Calculated properties

In experiments on AlN (F-43m), a = 4.38 Å (zincblende, metastable polytype). At the vdW-DF-cx level, zincblende aluminum nitride shows a lattice constant a of 4.388 Å.
Experiment gives Cs2NaBiCl6 (Fm-3m) a = 10.843 Å (298 K, diffraction). According to HSE06, double perovskite cesium sodium bismuth chloride has a lattice constant a of 10.980 Å.